Sc4In2O9 in P-3c1 | r²SCAN | κph,a (300 K, r2SCAN BTE): 9.49 W/mK | BTE-calculated b-direction phonon thermal conductivity κph at 300 K in r2SCAN: 9.49 W/mK | c-axis lattice thermal conductivity at 300 K from the Boltzmann transport equation with r2SCAN: 9.99 W/mK | mean free path above which phonons carry half of the heat at 300 K (Boltzmann transport, r²SCAN): 93.9 nm | direction-averaged phonon thermal conductivity of the isotopically pure crystal at 300 K from the Boltzmann transport equation with r2SCAN: 9.70 W/mK | 4ph scattering rate Γ_4ph normalised by the total rate for heat-carrying modes at 300 K (BTE with r2SCAN force constants): 3.5 %
tetragonal S2Si in No. 122 | r²SCAN | κph,a (300 K, r2SCAN BTE): 13.50 W/mK | BTE-calculated b-direction phonon thermal conductivity κph at 300 K in r2SCAN: 13.50 W/mK | c-axis lattice thermal conductivity at 300 K from the Boltzmann transport equation with r2SCAN: 16.58 W/mK | mean free path above which phonons carry half of the heat at 300 K (Boltzmann transport, r²SCAN): 45.9 nm | direction-averaged phonon thermal conductivity of the isotopically pure crystal at 300 K from the Boltzmann transport equation with r2SCAN: 14.80 W/mK | 4ph scattering rate Γ_4ph normalised by the total rate for heat-carrying modes at 300 K (BTE with r2SCAN force constants): 9.9 %
BeTe4Zn3 in No. 215 | r²SCAN | κph,a (300 K, r2SCAN BTE): 15.35 W/mK | BTE-calculated b-direction phonon thermal conductivity κph at 300 K in r2SCAN: 15.35 W/mK | c-axis lattice thermal conductivity at 300 K from the Boltzmann transport equation with r2SCAN: 15.35 W/mK | mean free path above which phonons carry half of the heat at 300 K (Boltzmann transport, r²SCAN): 200.1 nm | direction-averaged phonon thermal conductivity of the isotopically pure crystal at 300 K from the Boltzmann transport equation with r2SCAN: 16.21 W/mK | 4ph scattering rate Γ_4ph normalised by the total rate for heat-carrying modes at 300 K (BTE with r2SCAN force constants): 14.7 %
Ca2O4Zr in No. 91 | r²SCAN | κph,a (300 K, r2SCAN BTE): 8.93 W/mK | BTE-calculated b-direction phonon thermal conductivity κph at 300 K in r2SCAN: 8.93 W/mK | c-axis lattice thermal conductivity at 300 K from the Boltzmann transport equation with r2SCAN: 9.91 W/mK | mean free path above which phonons carry half of the heat at 300 K (Boltzmann transport, r²SCAN): 85.3 nm | direction-averaged phonon thermal conductivity of the isotopically pure crystal at 300 K from the Boltzmann transport equation with r2SCAN: 9.35 W/mK | 4ph scattering rate Γ_4ph normalised by the total rate for heat-carrying modes at 300 K (BTE with r2SCAN force constants): 2.4 %
AgK2Sb in No. 63 | r²SCAN | κph,a (300 K, r2SCAN BTE): 0.87 W/mK | BTE-calculated b-direction phonon thermal conductivity κph at 300 K in r2SCAN: 0.84 W/mK | c-axis lattice thermal conductivity at 300 K from the Boltzmann transport equation with r2SCAN: 1.04 W/mK | mean free path above which phonons carry half of the heat at 300 K (Boltzmann transport, r²SCAN): 15.3 nm | direction-averaged phonon thermal conductivity of the isotopically pure crystal at 300 K from the Boltzmann transport equation with r2SCAN: 0.92 W/mK | 4ph scattering rate Γ_4ph normalised by the total rate for heat-carrying modes at 300 K (BTE with r2SCAN force constants): 15.1 %
Mg3V2O8 in Cmce | r²SCAN | κph,a (300 K, r2SCAN BTE): 9.28 W/mK | BTE-calculated b-direction phonon thermal conductivity κph at 300 K in r2SCAN: 8.66 W/mK | c-axis lattice thermal conductivity at 300 K from the Boltzmann transport equation with r2SCAN: 10.61 W/mK | mean free path above which phonons carry half of the heat at 300 K (Boltzmann transport, r²SCAN): 51.2 nm | direction-averaged phonon thermal conductivity of the isotopically pure crystal at 300 K from the Boltzmann transport equation with r2SCAN: 9.57 W/mK | 4ph scattering rate Γ_4ph normalised by the total rate for heat-carrying modes at 300 K (BTE with r2SCAN force constants): 3.0 %
AgTe2 in No. 205 | r2SCAN+rVV10 (remark: without scattering by electrons; metallic, and in good metals electrons carry most of the heat; the lattice part leaves out scattering by electrons, so may be too high) | κph,a (300 K, r2SCAN BTE): 0.88 W/mK | BTE-calculated b-direction phonon thermal conductivity κph at 300 K in r2SCAN: 0.88 W/mK | c-axis lattice thermal conductivity at 300 K from the Boltzmann transport equation with r2SCAN: 0.88 W/mK | direction-averaged phonon thermal conductivity of the isotopically pure crystal at 300 K from the Boltzmann transport equation with r2SCAN: 0.88 W/mK | largest eigenvalue of κ_lat (r2SCAN, phonon BTE, T = 300 K): 0.88 W/mK
pyrite-type MgTe2 in Pa-3 | r²SCAN | κph,a (300 K, r2SCAN BTE): 4.01 W/mK | BTE-calculated b-direction phonon thermal conductivity κph at 300 K in r2SCAN: 4.01 W/mK | c-axis lattice thermal conductivity at 300 K from the Boltzmann transport equation with r2SCAN: 4.01 W/mK | mean free path above which phonons carry half of the heat at 300 K (Boltzmann transport, r²SCAN): 30.2 nm | direction-averaged phonon thermal conductivity of the isotopically pure crystal at 300 K from the Boltzmann transport equation with r2SCAN: 4.45 W/mK | 4ph scattering rate Γ_4ph normalised by the total rate for heat-carrying modes at 300 K (BTE with r2SCAN force constants): 22.0 %
B20 RuGe in P213 | r2SCAN+rVV10 | κph,a (300 K, r2SCAN BTE): 9.19 W/mK | BTE-calculated b-direction phonon thermal conductivity κph at 300 K in r2SCAN: 9.19 W/mK | c-axis lattice thermal conductivity at 300 K from the Boltzmann transport equation with r2SCAN: 9.19 W/mK | mean free path above which phonons carry half of the heat at 300 K (Boltzmann transport, r²SCAN): 33.2 nm | direction-averaged phonon thermal conductivity of the isotopically pure crystal at 300 K from the Boltzmann transport equation with r2SCAN: 9.60 W/mK | 4ph scattering rate Γ_4ph normalised by the total rate for heat-carrying modes at 300 K (BTE with r2SCAN force constants): 4.4 %
Mg3N4W in No. 31 | r²SCAN | κph,a (300 K, r2SCAN BTE): 38.73 W/mK | BTE-calculated b-direction phonon thermal conductivity κph at 300 K in r2SCAN: 31.51 W/mK | c-axis lattice thermal conductivity at 300 K from the Boltzmann transport equation with r2SCAN: 41.66 W/mK | mean free path above which phonons carry half of the heat at 300 K (Boltzmann transport, r²SCAN): 205.5 nm | direction-averaged phonon thermal conductivity of the isotopically pure crystal at 300 K from the Boltzmann transport equation with r2SCAN: 38.70 W/mK | 4ph scattering rate Γ_4ph normalised by the total rate for heat-carrying modes at 300 K (BTE with r2SCAN force constants): 2.3 %
BaSn3S4 in Pm | r2SCAN+rVV10 | κph,a (300 K, r2SCAN BTE): 1.01 W/mK | BTE-calculated b-direction phonon thermal conductivity κph at 300 K in r2SCAN: 1.57 W/mK | c-axis lattice thermal conductivity at 300 K from the Boltzmann transport equation with r2SCAN: 0.91 W/mK | mean free path above which phonons carry half of the heat at 300 K (Boltzmann transport, r²SCAN): 11.0 nm | direction-averaged phonon thermal conductivity of the isotopically pure crystal at 300 K from the Boltzmann transport equation with r2SCAN: 1.17 W/mK | 4ph scattering rate Γ_4ph normalised by the total rate for heat-carrying modes at 300 K (BTE with r2SCAN force constants): 16.8 %
Cd4O5Sr in No. 87 | r²SCAN | κph,a (300 K, r2SCAN BTE): 4.94 W/mK | BTE-calculated b-direction phonon thermal conductivity κph at 300 K in r2SCAN: 4.94 W/mK | c-axis lattice thermal conductivity at 300 K from the Boltzmann transport equation with r2SCAN: 4.14 W/mK | mean free path above which phonons carry half of the heat at 300 K (Boltzmann transport, r²SCAN): 62.1 nm | direction-averaged phonon thermal conductivity of the isotopically pure crystal at 300 K from the Boltzmann transport equation with r2SCAN: 4.70 W/mK | proportion of the scattering of heat-conducting phonons due to four-phonon processes at 300 K with the r²SCAN meta-GGA: 12.2 %
Ga2GeO5 in No. 2 | r²SCAN | κph,a (300 K, r2SCAN BTE): 10.52 W/mK | BTE-calculated b-direction phonon thermal conductivity κph at 300 K in r2SCAN: 8.59 W/mK | c-axis lattice thermal conductivity at 300 K from the Boltzmann transport equation with r2SCAN: 10.39 W/mK | mean free path above which phonons carry half of the heat at 300 K (Boltzmann transport, r²SCAN): 96.6 nm | direction-averaged phonon thermal conductivity of the isotopically pure crystal at 300 K from the Boltzmann transport equation with r2SCAN: 9.79 W/mK | 4ph scattering rate Γ_4ph normalised by the total rate for heat-carrying modes at 300 K (BTE with r2SCAN force constants): 3.8 %
BeO4SrZn2 in No. 121 | r²SCAN | κph,a (300 K, r2SCAN BTE): 8.30 W/mK | BTE-calculated b-direction phonon thermal conductivity κph at 300 K in r2SCAN: 8.30 W/mK | c-axis lattice thermal conductivity at 300 K from the Boltzmann transport equation with r2SCAN: 5.21 W/mK | mean free path above which phonons carry half of the heat at 300 K (Boltzmann transport, r²SCAN): 34.0 nm | direction-averaged phonon thermal conductivity of the isotopically pure crystal at 300 K from the Boltzmann transport equation with r2SCAN: 7.40 W/mK | 4ph scattering rate Γ_4ph normalised by the total rate for heat-carrying modes at 300 K (BTE with r2SCAN force constants): 7.1 %
FeMnO6Y2 in No. 14 | r²SCAN (remark: without scattering by electrons or spins) | κph,a (300 K, r2SCAN BTE): 3.96 W/mK | BTE-calculated b-direction phonon thermal conductivity κph at 300 K in r2SCAN: 3.62 W/mK | c-axis lattice thermal conductivity at 300 K from the Boltzmann transport equation with r2SCAN: 4.60 W/mK | direction-averaged phonon thermal conductivity of the isotopically pure crystal at 300 K from the Boltzmann transport equation with r2SCAN: 4.08 W/mK | largest eigenvalue of κ_lat (r2SCAN, phonon BTE, T = 300 K): 4.70 W/mK
Al2GaP3 in No. 9 | r²SCAN | κph,a (300 K, r2SCAN BTE): 38.46 W/mK | BTE-calculated b-direction phonon thermal conductivity κph at 300 K in r2SCAN: 35.41 W/mK | c-axis lattice thermal conductivity at 300 K from the Boltzmann transport equation with r2SCAN: 40.04 W/mK | mean free path above which phonons carry half of the heat at 300 K (Boltzmann transport, r²SCAN): 369.4 nm | direction-averaged phonon thermal conductivity of the isotopically pure crystal at 300 K from the Boltzmann transport equation with r2SCAN: 38.73 W/mK | 4ph scattering rate Γ_4ph normalised by the total rate for heat-carrying modes at 300 K (BTE with r2SCAN force constants): 4.7 %
InO9Ta3 in No. 11 | r²SCAN | κph,a (300 K, r2SCAN BTE): 2.31 W/mK | BTE-calculated b-direction phonon thermal conductivity κph at 300 K in r2SCAN: 3.98 W/mK | c-axis lattice thermal conductivity at 300 K from the Boltzmann transport equation with r2SCAN: 2.10 W/mK | mean free path above which phonons carry half of the heat at 300 K (Boltzmann transport, r²SCAN): 5.4 nm | direction-averaged phonon thermal conductivity of the isotopically pure crystal at 300 K from the Boltzmann transport equation with r2SCAN: 2.79 W/mK | 4ph scattering rate Γ_4ph normalised by the total rate for heat-carrying modes at 300 K (BTE with r2SCAN force constants): 15.9 %
AlInSrTe4 in No. 125 | r²SCAN | κph,a (300 K, r2SCAN BTE): 1.15 W/mK | BTE-calculated b-direction phonon thermal conductivity κph at 300 K in r2SCAN: 1.15 W/mK | c-axis lattice thermal conductivity at 300 K from the Boltzmann transport equation with r2SCAN: 2.30 W/mK | mean free path above which phonons carry half of the heat at 300 K (Boltzmann transport, r²SCAN): 25.6 nm | direction-averaged phonon thermal conductivity of the isotopically pure crystal at 300 K from the Boltzmann transport equation with r2SCAN: 1.55 W/mK | 4ph scattering rate Γ_4ph normalised by the total rate for heat-carrying modes at 300 K (BTE with r2SCAN force constants): 9.3 %
O4SnW in No. 52 | r²SCAN | κph,a (300 K, r2SCAN BTE): 1.80 W/mK | BTE-calculated b-direction phonon thermal conductivity κph at 300 K in r2SCAN: 1.69 W/mK | c-axis lattice thermal conductivity at 300 K from the Boltzmann transport equation with r2SCAN: 1.52 W/mK | mean free path above which phonons carry half of the heat at 300 K (Boltzmann transport, r²SCAN): 1.6 nm | direction-averaged phonon thermal conductivity of the isotopically pure crystal at 300 K from the Boltzmann transport equation with r2SCAN: 1.68 W/mK | 4ph scattering rate Γ_4ph normalised by the total rate for heat-carrying modes at 300 K (BTE with r2SCAN force constants): 20.8 %
Rb2CdO2 in Pbcn | r²SCAN | κph,a (300 K, r2SCAN BTE): 0.93 W/mK | BTE-calculated b-direction phonon thermal conductivity κph at 300 K in r2SCAN: 1.11 W/mK | c-axis lattice thermal conductivity at 300 K from the Boltzmann transport equation with r2SCAN: 1.59 W/mK | mean free path above which phonons carry half of the heat at 300 K (Boltzmann transport, r²SCAN): 8.2 nm | direction-averaged phonon thermal conductivity of the isotopically pure crystal at 300 K from the Boltzmann transport equation with r2SCAN: 1.22 W/mK | 4ph scattering rate Γ_4ph normalised by the total rate for heat-carrying modes at 300 K (BTE with r2SCAN force constants): 10.0 %
scheelite-type MoO4Pb | r²SCAN | κph,a (300 K, r2SCAN BTE): 1.40 W/mK | BTE-calculated b-direction phonon thermal conductivity κph at 300 K in r2SCAN: 1.40 W/mK | c-axis lattice thermal conductivity at 300 K from the Boltzmann transport equation with r2SCAN: 1.24 W/mK | mean free path above which phonons carry half of the heat at 300 K (Boltzmann transport, r²SCAN): 4.2 nm | direction-averaged phonon thermal conductivity of the isotopically pure crystal at 300 K from the Boltzmann transport equation with r2SCAN: 1.35 W/mK | 4ph scattering rate Γ_4ph normalised by the total rate for heat-carrying modes at 300 K (BTE with r2SCAN force constants): 15.7 % [experiment: thermal conductivity 1.5 W/(m K) (295 K, quoted from Pinnow et al.), thermal conductivity 1.5 W/(m K) (along c)]
stannite CuInS4Zn2 in No. 121 | r²SCAN | κph,a (300 K, r2SCAN BTE): 13.61 W/mK | BTE-calculated b-direction phonon thermal conductivity κph at 300 K in r2SCAN: 13.61 W/mK | c-axis lattice thermal conductivity at 300 K from the Boltzmann transport equation with r2SCAN: 13.44 W/mK | mean free path above which phonons carry half of the heat at 300 K (Boltzmann transport, r²SCAN): 233.9 nm | direction-averaged phonon thermal conductivity of the isotopically pure crystal at 300 K from the Boltzmann transport equation with r2SCAN: 13.74 W/mK | 4ph scattering rate Γ_4ph normalised by the total rate for heat-carrying modes at 300 K (BTE with r2SCAN force constants): 17.0 %
AsBBa3O3 in No. 194 | r2SCAN+rVV10 | κph,a (300 K, r2SCAN BTE): 2.10 W/mK | BTE-calculated b-direction phonon thermal conductivity κph at 300 K in r2SCAN: 2.10 W/mK | c-axis lattice thermal conductivity at 300 K from the Boltzmann transport equation with r2SCAN: 1.53 W/mK | mean free path above which phonons carry half of the heat at 300 K (Boltzmann transport, r²SCAN): 24.3 nm | direction-averaged phonon thermal conductivity of the isotopically pure crystal at 300 K from the Boltzmann transport equation with r2SCAN: 1.99 W/mK | 4ph scattering rate Γ_4ph normalised by the total rate for heat-carrying modes at 300 K (BTE with r2SCAN force constants): 11.0 %
SnSr2 in No. 62 | r²SCAN | κph,a (300 K, r2SCAN BTE): 1.02 W/mK | BTE-calculated b-direction phonon thermal conductivity κph at 300 K in r2SCAN: 1.08 W/mK | c-axis lattice thermal conductivity at 300 K from the Boltzmann transport equation with r2SCAN: 1.06 W/mK | mean free path above which phonons carry half of the heat at 300 K (Boltzmann transport, r²SCAN): 11.5 nm | direction-averaged phonon thermal conductivity of the isotopically pure crystal at 300 K from the Boltzmann transport equation with r2SCAN: 1.06 W/mK | 4ph scattering rate Γ_4ph normalised by the total rate for heat-carrying modes at 300 K (BTE with r2SCAN force constants): 9.0 %